Simulation summary

The (110) surface of In3Sn2 (C2/m) (4.6 Å film) was studied in DFT-PBE (remark: doubtful), where its mean density of states in a window of roughly ±0.2 eV centred on EF equals 0.487 states/eV per atom. BGaP₂ (P4̄m2) was studied in optB88-vdW, where its bulk modulus B equals 109 GPa. The (010) surface of titanium niobium silicide TiNbSi₄ (P2₁/m) (t_film = 7.1 Å) was studied in PW91, where its electron work function equals 4.41 eV. Within DFT-PBE, the (100) surface of beta-AlGaO₃ (C2/m) (t_film = 11.8 Å) is found to have a theoretical direct band gap of 2.957 eV. In the lab, AlGaO3 (alloy, R-3c) shows a band gap of 6.45 eV (film, XPS energy-loss onset). As on the Ge site (As_Ge) (site 1 of 3) in ordered Ge₀.₃Si₀.₇ (Imm2) (with 6.67% arsenic) was studied in DFT-PBEsol, where its unit-cell edge length a equals 3.895 Å, its unit-cell parameter b equals 3.891 Å, its c-axis lattice parameter equals 27.36 Å, its average nearest-neighbor distance at the 4-coordinate dopant site equals 2.449 Å and its per-atom volume change ΔV/V0 equals -0.195 %. Within PBEsol0, a neutral N monovacancy (V_N) (site 3 of 4) in ordered Al₀.₂₅Ga₀.₇₅N (P3m1) (32-atom host supercell) is found to have a theoretical largest gap near EF of 2.214 eV and a theoretical E_gap (HOMO-LUMO) of 0.000 eV. Experimentally, Al0.25Ga0.75N (alloy, P63mc) has a band gap of 3.95 eV (film, 106 nm, 300 K, spectroscopic ellipsometry). Within DFT-PBEsol, GaPN2O (Cm) is found to have a V/N of 11.8 Å3/atom. Within PBE0@PBE, the (11-20) surface of MgZnO2 (R3m) (4.9 Å film) is found to have an IP of 7.33 eV. Within DFT-PBEsol, the (112̄0) surface of δ1-MoN (t_film = 8.5 Å) is found to have a mean density of states in a window of roughly ±0.2 eV centred on EF of 0.608 states/eV per atom. Within DFT-PBEsol, MgIn2Sn (Cmmm) is found to have a maximum phonon frequency at Γ (simulation cell) of 178.7 1/cm. Se on the P site (Se_P) in zinc-blende GaP (1 in every 16 substituted) was studied in PBE+D3(BJ), where its substitution energy E_sub equals 0.82 eV. Within PET-OMAD-S (machine-learned potential), ordered Ta₀.₅Nb₀.₅N (Pc) is found to have an isotropic shear modulus μ (Hill approximation) of 194.0 GPa, an E_Hill of 480.5 GPa, a maximum phonon frequency at Γ (simulation cell) of 550.5 1/cm, an enthalpy of mixing ΔH_mix from the I41md end members NbN and TaN of -5.419 meV/atom, a Poisson's ratio νH in the Hill approximation of 0.238 and a polycrystalline longitudinal sound velocity of 6.934 km/s. An ultrathin sheet of 6H-I₂Pb (P3m1) (number of layers: 1) was studied in PBE+D3(BJ), where its electron affinity χ equals 3.74 eV. C substituting for N (site 3 of 6) in ScAlN2 (P3m1) (1 in 18) was studied in DFT-PBE, where its unit-cell edge length a equals 3.320 Å, its c-axis lattice parameter equals 15.91 Å, its average nearest-neighbor distance at the 4-coordinate dopant site equals 2.150 Å and its per-atom volume change ΔV/V0 equals 0.707 %. The neutral Se self-interstitial (Seᵢ) in 3R-GaSe ((0001) biaxial strain ε = +2%, 64-atom cell, Se-rich limit) was studied in PBE+D3(BJ), where its formation energy E_f equals 0.74 eV. Within SevenNet-0 (machine-learned potential), Pd on the Co site (Pd_Co) in fluorite-type CoSi₂ (1 in every 8 substituted) is found to have a substitution energy E_sub of 0.72 eV. B₂InN₃ (P6₃/mcm) was studied in r2SCAN+rVV10 (remark: doubtful: it includes the strain energy of another functional's geometry), where its E_form equals -0.66 eV/atom. A neutral La monovacancy (V_La) in strontium lanthanum copper oxide SrLaCuO₄ (I4mm) (35-atom host supercell) was studied in DFT-PBEsol, where its mean outward relaxation of the nearest neighbours around the defect equals 0.206 Å and its largest displacement of a host atom equals 0.297 Å. The (112̄0) surface of scandium zinc indium oxide ScZnInO₄ (R3m) (t_film = 3.4 Å) was studied in DFT-PBE, where its electron affinity χ equals 3.67 eV. Within RPBE, Ge₃Si₂Sn (I4̄m2) (remark: doubtful: it includes the strain energy of another functional's geometry) is found to have an E_form of 0.11 eV/atom. The (112̄0) surface of C₂MoSi (P3m1) (t_film = 6.2 Å) was studied in DFT-PBEsol, where its surface energy σ equals 2.13 J/m². ordered In₀.₇₅Ga₀.₂₅Se (Pm) was studied in optB88-vdW, where its E_form equals -0.53 eV/atom. A neutral S-on-Se antisite (site 2 of 2) in Sn2S3Se (Cm) (24-atom cell, from the pure elements) was studied in r2SCAN+D3(BJ), where its formation energy E_f equals -0.25 eV. Within DFT-PBEsol, the (11-20) surface of In3GaN4 (R3m) (5.2 Å film) is found to have an IP of 5.12 eV. The (112̄0) surface of aluminum oxide Al₂O₃ (R3̄) (t_film = 4.8 Å) was studied in rigid-ion Morse (force field), where its surface energy σ equals 2.41 J/m². When Al2O3 (phase not stated) is measured, the mean surface energy is 0.905 J/m² (face). A neutral F monovacancy (V_F) in rock-salt FK (32-atom host supercell) was studied in DFT-PBE, where its net magnetic moment of the simulation cell (spin only) equals 1 μB and its maximum spin magnetic moment on a single atom equals 0.021 μB. Within DFT-PBE, the (112̄0) surface of ordered In₀.₅Al₀.₅Sb₀.₅As₀.₅ (P3m1) (t_film = 6.6 Å) is found to have a mean NN distance of 2.565 Å, a film thickness t from the outermost nuclear positions of 4.908 Å and a min. internuclear distance of 2.434 Å. Within DFT-PBEsol, the iron nickel silicide FeNi₃Si₂ (Amm2) is found to have a mean density of states in a window of roughly ±0.4 eV centred on EF of 0.709 states/eV per atom and an enthalpy of mixing ΔH_mix from the I4/mmm end members Fe₂Si and Ni₂Si of 53.33 meV/atom. Within DFT-PBE, the (112̄0) surface of niobium molybdenum nitride NbMoN₂ (P3m1) (t_film = 5.8 Å) is found to have a mean NN distance of 2.073 Å, a film thickness t from the outermost nuclear positions of 4.256 Å and a min. internuclear distance of 2.028 Å. Within MACE-MPA-0 (machine-learned potential), CePd₂Ga₂ intermetallic (P4/nmm) is found to have a V/N of 19.5 Å3/atom. Within PBE+D3(BJ), As₂Cl₂VZr (Pm) is found to have a V/N of 20.9 Å3/atom. Within DFT-PBE, the (110) surface of B2 TiZn (Pm-3m) (4.4 Å film) is found to have an electron work function of 4.32 eV.